Computed values

| Compound | Space group | System | Theory | Remark | Atomic volume [Å^3/atom] | measured |
|---|---|---|---|---|---|---|
| Ni₂Cu₃Mo₅ | Cm | at a pressure of 10 GPa | PET-OMat-S (machine-learned potential) | - | 13 | - |
| ScY₂LaP₄ | Imma | Imma-ordered, unlike-pair fraction 62% | GGA-PBEsol | - | 22 | - |
| Ni₄Mo₅ | I4/mmm | - | r²SCAN | - | 13 | - |
| Chevrel-phase Mo₃S₄ | - | ε_[11̄00] = -0.75%, uniaxial | CHGNet 0.3.0 (machine-learned potential) | - | 20 | unstrained Mo3S4 (R-3): volume 18.99 Å³/atom (diffraction) |
| Ni₁₂Fe₃Mn | P4/mmm | - | GGA-PBEsol | - | 11 | - |
| Ga3Al2P4Sb | R3m | - | PET-MAD-S 1.6 (machine-learned potential) | - | 22 | - |
| V5Ge3 | P63/mcm | +2% uniaxial strain along [1-100] | PET-OMat-S (machine-learned potential) | doubtful: this method may have relaxed the cell to another structure than the given one | 14 | unstrained V5Ge3 (P63/mcm): volume 14.23 Å³/atom (diffraction) |
| Bi₂SnHg | P4/mmm | - | PET-OMat-S (machine-learned potential) | - | 30 | - |
| Pb3SnSe4 | C2/m | - | MACE-MPA-0 (machine-learned potential) | - | 30 | - |
| Zn₄NbCr | F4̄3m | - | PET-OMat-S (machine-learned potential) | - | 15 | - |
| BaSr3Ce2O6 | C2 | - | GGA-PBEsol | - | 17 | - |
| C₃Cl₆ | P1̄ | - | rVV10 | - | 21 | - |
| ZnRbK₃P₂ | R3m | - | r²SCAN | - | 35 | - |
| Ni₂Sr₂GeSi | P4mm | - | GGA-PBEsol | - | 23 | - |
| CuY | Pm-3m | - | PET-OMat-S (machine-learned potential) | - | 21 | - |
| Pt₆MnMg₅ | Immm | - | HSE | not the ground state | 15 | - |